{"formula": "Cr₂Mo₂N₅", "sg": "I4/mmm", "xc": "r²SCAN", "largest local moment [μB]": 2.32, "magnetization [T]": 0.00, "unsigned degree of spin polarisation at EF [%]": 0.0, "FM stabilisation energy against the most favourable competing order [meV per magnetic atom]": -179}
{"formula": "PbMnO(BO₃)", "sg": "Pnma", "xc": "r²SCAN", "largest local moment [μB]": 3.25, "magnetization [T]": 0.54, "FM stabilisation energy against the most favourable competing order [meV per magnetic atom]": 3}
{"formula": "perovskite LaNiO₃", "sg": "R3̄c", "xc": "r²SCAN", "largest local moment [μB]": 0.98, "magnetization [T]": 0.21, "unsigned degree of spin polarisation at EF [%]": 100}
{"formula": "MnFeB₂", "sg": "Pmc2₁", "measured": "MnFeB2 (alloy, Pnma): saturation moment per atom 0.6816 μB (magnetometry)", "xc": "PBE", "largest local moment [μB]": 1.71, "magnetization [T]": 1.14, "unsigned degree of spin polarisation at EF [%]": 64, "FM stabilisation energy against the most favourable competing order [meV per magnetic atom]": 75}
{"formula": "V₂O₃F", "sg": "Cc", "xc": "r²SCAN+U+rVV10", "largest local moment [μB]": 1.28, "magnetization [T]": 0.57, "unsigned degree of spin polarisation at EF [%]": 100, "FM stabilisation energy against the most favourable competing order [meV per magnetic atom]": 35}
{"formula": "NaVO2", "sg": "I41/a", "measured": "NaVO2 (C2/m): ordered moment 0.98 μB (powder, for V)", "xc": "r²SCAN", "largest local moment [μB]": 1.47, "magnetization [T]": 0.00, "FM stabilisation energy against the most favourable competing order [meV per magnetic atom]": -18}
{"formula": "Ba₂Fe₄Cr₂O₁₁", "sg": "R32", "xc": "r²SCAN+U", "largest local moment [μB]": 3.72, "magnetization [T]": 0.00, "FM stabilisation energy against the most favourable competing order [meV per magnetic atom]": -252}
{"formula": "copper(II) chloride", "sg": "Pnnm", "measured": "CuCl2 (C2/m): ordered moment 0.5 μB (for Cu, at 2 K, by neutron diffraction, on a powder)", "xc": "r²SCAN+rVV10", "largest local moment [μB]": 0.58, "magnetization [T]": 0.18, "FM stabilisation energy against the most favourable competing order [meV per magnetic atom]": 0.0}